Calculated properties

We ran MACE-MPA-0 (machine-learned potential) on rhombohedral Li$_4$Au$_2$PbSn (space group R3m) and found that its lowest optical phonon at the zone centre (negative if imaginary) is 33.37 cm⁻¹. We ran GGA-PBE on rutile GeO2 (space group P42/mnm) (+2% biaxial strain in the (100) plane) and found that its lowest optical phonon at the zone centre (negative if imaginary) is 169.9 cm⁻¹. In experiments on unstrained LiOH (P4/nmm), the refractive index is 1.464 (at 589 nm). When tetragonal LiOH (anhydrous lithium hydroxide) (space group P4/nmm) (-1.6% uniaxial deformation along [110]) is calculated with PBEsol+D3(BJ)-ATM, the lowest optical phonon at the zone centre (negative if imaginary) is 262.1 cm⁻¹, the mean electronic relative permittivity is 2.427 and the long-wavelength refractive index (mean over directions) is 1.558. We ran PET-MAD-S 1.6+D3(BJ) (machine-learned potential) on trigonal Sn$_4$S$_7$Se (space group P3m1) and found that its lowest optical phonon at the zone centre (negative if imaginary) is 19.03 cm⁻¹. When orthorhombic Sc$_3$BN$_4$ (space group Cmc2$_1$) is calculated with GGA-PBE, the lowest optical phonon at the zone centre (negative if imaginary) is -351.0 cm⁻¹, the mean electronic relative permittivity is 8.017 and the long-wavelength refractive index (mean over directions) is 2.832. When 2H-WSe2 (space group P63/mmc) (+0.8% uniaxial strain along [1-100]) is calculated with GFN1-xTB (tight binding), the lowest optical phonon at the zone centre (negative if imaginary) is 22.87 cm⁻¹. We ran SevenNet-l3i5 (machine-learned potential) on a 2D slab of LiAlCl$_4$ (lithium aluminium chloride) (with the lattice vectors of LiGaCl$_4$) and found that its lowest optical phonon at the zone centre (negative if imaginary) is 104.1 cm⁻¹. When orthorhombic EuPtAlGa$_2$ (space group Imm2) is calculated with MACE-MPA-0 (machine-learned potential), the lowest optical phonon at the zone centre (negative if imaginary) is 65.03 cm⁻¹.